Li2Mg2AsP in P-4m2
functional: PBEsol
crystallographic density Dx: 2.512 g/cm³
nearest-neighbor distance averaged over all atoms: 2.611 Å
average nearest-neighbor distance around P (CN = 8): 2.609 Å
average nearest-neighbor distance around As (CN = 8): 2.640 Å

hafnium molybdenum nitride (HfMoN2) in P-6m2, no. 187, (11-20) surface, 7.3 Å film
functional: PBEsol
E_surf: 2.43 J m-2

Ti3CN2 in Immm, (001) surface, 9.1 Å film
functional: PBE
work function φ: 3.03 eV

Ag-Cu-Sn compound AgCu2Sn in P-6m2, no. 187
functional: r2SCAN
lattice parameter along the a axis: 4.118 Å
lattice parameter c: 4.841 Å
crystallographic density Dx: 8.260 g/cm³
nearest-neighbor distance averaged over all atoms: 2.542 Å
shortest interatomic distance d_min: 2.415 Å

ordered Ta0.5Nb0.5N in P-6, no. 174
functional: r2SCAN+rVV10
DOS within ~0.4 eV of EF: 0.117 states/eV per atom

AlGa2BAs4(11-20) in P3m1, no. 156, 5.8 Å film
functional: PBEsol
VBM depth below vacuum: 5.10 eV

W3MoS8 in P-6m2, neutral Mo-on-W antisite (site 2 of 2), 48-atom cell
functional: PBE0@PBE
calculated widest DOS gap near the Fermi level EF: 2.055 eV
calculated occupied-unoccupied gap: 2.055 eV
measured: Mo0.25W0.75S2 (alloy, P63/mmc): band gap = 2.27 eV (1 layer, 300 K, scanning tunnelling spectroscopy)

RuGeS in Pmn21, no. 31
functional: PBE
calculated minimum direct band gap: 0.889 eV

AuSb2 in Pa-3, Sn substituting for Sb, 6.25% Sn
functional: PBE
DOS within ~0.4 eV of EF: 0.438 states/eV per atom

Li3Cd in Fm-3m, (110) surface, 11.6 Å film
functional: PBE
remark: doubtful: it includes the strain energy of another functional's geometry
E_surf: 0.60 J m-2

ordered Sb2S1.5Te1.5 in C2/m, no. 12
functional: PET-OMAD-S (machine-learned potential)
remark: without LO-TO splitting
top zone-centre optical mode: 238 cm⁻¹

ordered Ga0.5Al0.5P0.5Sb0.5 in R3m, no. 160, neutral gallium-site vacancy (VGa), under -2.25% of biaxial strain in the (0001) plane (on the ordered crystal's own axes), 28-atom cell, from the pure elements
functional: PBEsol
E_f: 2.13 eV